Calculated properties

Q: What does HSE06 give for B2 MnZn in Pm-3m?
A: The volume per atom is 16 Å³/atom.
Measurements on it find a volume of 14.47 Å³/atom (diffraction).

Q: What does OFR2 give for RhW2C in P63/mmc?
A: The average DOS within approximately ±0.2 eV of the Fermi level is 0.601 states/eV per atom.

Task: estimate the HISS result for 211 MAX phase AlV2C (remark: without LO-TO splitting).
Answer: top zone-centre optical mode 715 1/cm

Q: What does GGA-PBEsol give for Ca2AuPd in Fm-3m?
A: The softest optical mode frequency at q = 0 (negative if unstable) is 56.30 1/cm.